Simulation summary

SOGGA gives CaSnZn2O4 (Pmm2) a calculated VBM–CBM gap of 1.40 eV.
GGA-PBEsol predicts that the (110) Pd4In3Al surface (P4/mmm) (6.6 Å film) has a calculated VBM–CBM gap of 0.00 eV.
r²SCAN gives the (11-20) surface of BeZn2Te3 (P3m1) (4.2 Å film) a calculated VBM–CBM gap of 2.90 eV.
HSE gives ScCuOS (R-3m) a calculated VBM–CBM gap of 2.37 eV.
GGA-PBEsol predicts that PtNiCu2 (P4mm) has a calculated VBM–CBM gap of 0.00 eV.
HSE gives a (11-20) film of Ni2Ga2Al (about 8 Å thick (on the ordered crystal's own axes), with Si for the outermost Al) a calculated VBM–CBM gap of 0.00 eV.
r²SCAN+D3(BJ)-ATM predicts that the (010) K2AuAgO4 surface (Amm2) (6.4 Å film) has a calculated VBM–CBM gap of 0.28 eV.
HSE gives the (11-20) surface of K4NaAt5 (R-3m) (10.0 Å film) a calculated VBM–CBM gap of 3.61 eV.
BEEF-vdW gives the (0001) Cu2Sn3 surface (R-3c) (5.2 Å film) a calculated VBM–CBM gap of 0.00 eV.
HSE gives Pd2NiSiGe3 (Cm) a calculated VBM–CBM gap of 0.00 eV.
GGA-PBEsol predicts that the (10-10) Sc3AgIn2 surface (P-3m1) (4.3 Å film) has a calculated VBM–CBM gap of 0.00 eV.
GGA-PBEsol gives the (100) Cs2UO4 surface (I4/mmm) (10.9 Å film) a calculated VBM–CBM gap of 1.05 eV.
HSE gives the (100) surface of Ca2AgCu2 (C2/c) (14.2 Å film) a calculated VBM–CBM gap of 0.00 eV.
r²SCAN gives the (11-20) Mg5Zn surface (P-6m2) (4.7 Å film) a calculated VBM–CBM gap of 0.00 eV.
rMS-RPBEl gives TiSb4 (Cmmm) a calculated VBM–CBM gap of 0.00 eV.
rVV10 predicts that a sheet of AgBSe2 (P-1) (1 layer) has a calculated VBM–CBM gap of 1.47 eV.
r²SCAN+rVV10 gives the (110) Hf2Ru surface (P4/mmm) (9.1 Å film) a calculated VBM–CBM gap of 0.00 eV.
HSEsol predicts that the (010) CN surface (Pnnm) (10.6 Å film) has a calculated VBM–CBM gap of 0.00 eV.
HISS predicts that the (100) Fe2Co3Ni4 surface (C2/m) (10.0 Å film) has a calculated VBM–CBM gap of 0.00 eV.
r²SCAN gives the (100) Cu2SnS3 surface (Cmc2_1) (11.4 Å film) a calculated VBM–CBM gap of 0.52 eV.
GGA-PBEsol gives the (110) Zr8Au surface (I4/mmm) (13.5 Å film) a calculated VBM–CBM gap of 0.00 eV.
r²SCAN+rVV10 predicts that the (110) Ag7Cu3 surface (P4/mmm) (6.0 Å film) has a calculated VBM–CBM gap of 0.00 eV.
MS1 predicts that the (001) orthorhombic perovskite CaZrO3 surface (8.3 Å film) has a calculated VBM–CBM gap of 4.25 eV.
HSE12s gives SnS2 (R-3m) a calculated VBM–CBM gap of 2.42 eV. As measured, SnS2 (P-3m1) has a band gap of 2.28 eV (single crystal, XPS and inverse photoemission).